Within HSE12s, a (001)-oriented surface of Nb4TiC4 (I4/m, tetragonal) (d_slab = 8.9 Å) is found to have an electron work function of 3.71 eV.
The (100) surface of NbMo4 (I4/m) (3.5 Å film) was studied in HISS, where its calculated band-gap energy equals 0.00 eV.
The neutral iron vacancy (V_{Fe}) (site 3 of 6) in CoFe14Si (Cmmm, orthorhombic) (periodic cell with 32 atoms) was studied in GGA-PBEsol, where its electronic density of states near the Fermi level (within about 0.4 eV) equals 1.029 states/eV per atom, its spin polarization around the Fermi energy equals 5.12 %, its net spin magnetic moment per cell equals 60.51 μB and its maximum atom-resolved spin moment equals 2.452 μB.
A (110)-oriented surface of RhAgRb2Cl6 (Fm-3m, cubic) (d_slab = 14.0 Å) was studied in GGA-PBEsol, where its valence band maximum below the vacuum level equals 5.85 eV.
The (001) surface of Mg3MoN3 (Cmcm) (11.1 Å film) was studied in r2SCAN+SOC, where its electron work function equals 3.33 eV.
Within PBEsol+SOC, Ir2USi2 (P4/nmm, tetragonal) (remark: not the ground state; doubtful) is found to have an electronic density of states near the Fermi level (within about 0.2 eV) of 1.381 states/eV per atom, a maximum atom-resolved spin moment of 0.777 μB and a max. abs. orbital moment on a single atom of 1.441 μB. Experiment gives Ir2USi2 (P4/nmm) an ordered moment of 0.1 μB (CaBe2Ge2 type, for U, neutron diffraction).
Within r²SCAN, neutral antisite indium on the zinc sublattice (In_{Zn}) in InZnCa (Pnma, orthorhombic) (periodic cell with 24 atoms) is found to have an electronic density of states near the Fermi level (within about 0.4 eV) of 0.364 states/eV per atom.
Within SOGGA, GaMn3 (Pm-3m, cubic) is found to have a net magnetization of 1.07 μ_B/atom. Measurements on GaMn3 (D022, I4/mmm) find a saturation moment per atom of 0.26 μB.
YFeAl4 (Pmma) was studied in LDA, where its electronic density of states near the Fermi level (within about 0.4 eV) equals 0.502 states/eV per atom.
The (11-20) surface of BaPdSbO6 (P312) (7.9 Å film) was studied in GGA-PBEsol, where its surface energy equals 1.09 J m⁻².
A two-dimensional crystal of ThCaI6 (C2/m, monoclinic) (layer count 3) was studied in HSE06+D3(BJ), where its electron affinity χ equals 3.51 eV.
Within LDA, a (100)-oriented surface of SnLaSe (P4/nmm, tetragonal) (d_slab = 12.5 Å) is found to have an electronic density of states near the Fermi level (within about 0.2 eV) of 0.575 states/eV per atom.
Within GGA-PBEsol, CsCoF3 (P63/mmc) is found to have a V/N of 17.2 Å^3/atom. As measured, CsCoF3 (R-3m) has a volume of 16.69 Å³/atom (diffraction).
The neutral zinc vacancy (V_{Zn}) in ZnRh3 (I4/mmm, tetragonal) (periodic cell with 32 atoms) was studied in r²SCAN, where its mean radial displacement of the defect's first coordination shell (positive outward) equals -0.038 Å and its max. displacement of host atoms equals 0.049 Å.
Ga2Y3Ge2 (C2/m, monoclinic) was studied in BEEF-vdW, where its electronic density of states near the Fermi level (within about 0.4 eV) equals 0.557 states/eV per atom.
A (11-20)-oriented surface of SrLiP (P-6m2, hexagonal) (d_slab = 8.5 Å) was studied in LDA, where its valence band maximum below the vacuum level equals 3.14 eV.
Within GGA-PBEsol, CoIr2Ru (P4/mmm, tetragonal) is found to have an elastic constant C12 of 116.4 GPa, an elastic constant C13 of 225.7 GPa, an elastic constant C33 of 508.0 GPa, an elastic constant C44 of 254.6 GPa, a maximum atom-resolved spin moment of 1.220 μB and a VRH Poisson's ratio of 0.234.
Neutral antisite aluminum on the gallium sublattice (Al_{Ga}) (site 2 of 4) in Al4Ga4P7As (P1, triclinic) (32-atom host supercell, chemical potentials taken from the elemental phases) was studied in r²SCAN, where its E_form equals -0.46 eV.
Within HSE, a neutral interstitial nitrogen atom (N_{i}) in In2Pd5Sc (I4/mmm, tetragonal) (32-atom host supercell, chemical potentials taken from the elemental phases) (remark: doubtful: it includes the strain energy of another functional's geometry) is found to have an E_form of 1.40 eV.
The (010) surface of CaBi2O4 (Fdd2) (8.9 Å film) was studied in GGA-PBEsol, where its electron affinity χ equals 2.65 eV.
HfTi3Cr3N7 (I4mm) was studied in HSEsol (remark: not the ground state), where its maximum atom-resolved spin moment equals 2.597 μB.
Silver on the iridium site (Ag_{Ir}) in AuIrTi (C2/m, monoclinic) (substitution level 1/12) was studied in BLYP (remark: doubtful: it includes the strain energy of another functional's geometry), where its substitution energy equals 0.82 eV.
MnNi6Sb (P-6m2) was studied in GGA-PBEsol (remark: not the ground state), where its lattice constant a equals 5.104 Å and its lattice constant c equals 4.131 Å.
Within r2SCAN+rVV10, a (100)-oriented surface of Rh8Cr (I4/mmm, tetragonal) (d_slab = 8.0 Å) is found to have an electronic density of states near the Fermi level (within about 0.2 eV) of 1.157 states/eV per atom.